## PbP2O6F2 (P-3)
r2SCAN+D3(BJ) results
formation energy per atom: -2.2 eV per atom

## Mn3Sn2 (Pnma, #62), strained +5.4% in shear between [100] and [010]
HSE results
magnetic moment per atom: 2.5 μB per atom

## NbMoRuCo (F-43m)
r²SCAN results
magnetic moment per atom: 0.7 μB per atom

## YSc2InC (P4/mmm)
HSE results
lowest optical phonon frequency at Γ (imaginary shown as negative): 106.3 cm-1

## Fe5Pt4Co (P4/mmm, #123)
PET-OMat-S (machine-learned potential) results
bulk elastic modulus: 196 GPa

## Co6SiGe3 (Cm), -1.2% uniaxial strain along [001]
GGA-PBEsol results
calculated E_gap: 0.0 eV

## AlSc2InN4 (P2/m, #10)
GGA-PBEsol results
V/N: 11 A^3/atom

## AlNb2Mo (Fm-3m, #225)
r²SCAN results
DOS near E_F (about ±0.2 eV): 1.035 states/eV per atom
mean Fermi speed: 3.120 10⁵ m/s
ΔE relative to Immm: 39.97 meV atom⁻¹

## thortveitite-type Mg2As2O7 (C2/m)
HSE06+BSE results
lowest direct exciton binding energy: 0.763 eV
energy of the first bright exciton: 4.631 eV
E_onset (α = 10 μm⁻¹): 4.504 eV
reflectivity at 589 nm: 8.653 %
index of refraction n for 589 nm light: 1.833

## ScCu4P2 (P4_2/mnm, #136)
MGGAC results
DOS near E_F (about ±0.4 eV): 0.261 states/eV per atom

## BaCu2Se2 (Pnma, #62), ε_biax = +1.2% in the (001) plane
M06-HF results
calculated E_gap: 6.9 eV
measured: unstrained BaCu2Se2 (Pnma): band gap = 1.8 eV (powder, 295 K, diffuse reflectance)

## VPd6Au2 (C2/m, #12)
HSE12s results
DOS near E_F (about ±0.2 eV): 0.360 states/eV per atom
spin polarization ratio near the Fermi energy: -36.22 %
highest spin moment of any atom: 2.504 μB

## PtCoO2 (R-3m, #166)
r²SCAN results
cell length a: 2.824 Å
c lattice constant: 17.84 Å
ρ_calc: 11.56 g cm⁻³
average nearest-neighbor distance: 1.924 Å
measured: a = 2.82, c = 17.8 Å (delafossite)

## B5P2AsSb2 (P1, #1), P1 configuration, 67% heteroatomic pairs
HSE results
V/N: 14 A^3/atom

## Mo5Ag3 (Cmm2)
RPA@r2SCAN results
formation energy per atom: 0.3 eV per atom

## Cd5HgSSe5 (P3m1, #156)
PBE0 results
calculated direct band gap: 1.844 eV
median energy of optical transitions: 6.386 eV